According to HSEsol, RbFeMo2O8 in P-3m1 has a lattice constant a of 5.656 Å and a lattice constant c of 7.457 Å. When it is measured, a = 5.69, c = 7.48 Å.
According to HSEsol, monoclinic Ca4LaO(BO3)3 in Cm has a formation energy of -3.1 eV per atom.
At the GGA-PBEsol level, perovskite YTiO3 in Pnma (remark: without LO-TO splitting) shows a highest zone-center phonon of 542 cm⁻¹. Measurements on it find a highest zone-centre phonon of 650 cm⁻¹ (single crystal, 80 K, polarized Raman scattering).
At the revPBE+D3 level, trigonal CaMg2Bi2 in P-3m1 shows a lattice constant a of 4.688 Å and a lattice constant c of 7.525 Å. In the lab, it shows a = 4.73, c = 7.68 Å (Al2CaSi2 type, X-ray diffraction).
At the r²SCAN level, monazite-type SrCrO4 shows a formation energy of -2.6 eV per atom. When it is measured, the formation enthalpy is -1435 kJ/mol, or -2.479 eV/atom (monoclinic).
At the HSEsol level, rhombohedral B4C shows a lattice constant a of 5.599 Å and a lattice constant c of 12.010 Å. As measured, it has a = 5.6, c = 12.07 Å.
According to r2SCAN+rVV10, B2 ZrRu has a formation energy of -0.7 eV per atom. When it is measured, the formation enthalpy is -150 kJ/mol (calorimetry).
According to HSE, CdCl2-type NiCl2 in R-3m (on the r2SCAN structure) (remark: on the structure from r²SCAN, of the electrons alone, at long wavelengths) has a refractive index of 1.85 and a birefringence of 0.262.